DFT results

Crystal	Method	Bulk elastic modulus [GPa]	measured
L12 Pd3Fe	SevenNet-0 (machine-learned potential)	160	bulk modulus 183 GPa (atomically ordered cubic (Cu3Au type), high-pressure powder neutron diffraction)
cubic perovskite RbPbBr3	revPBE+D3(BJ)	21	-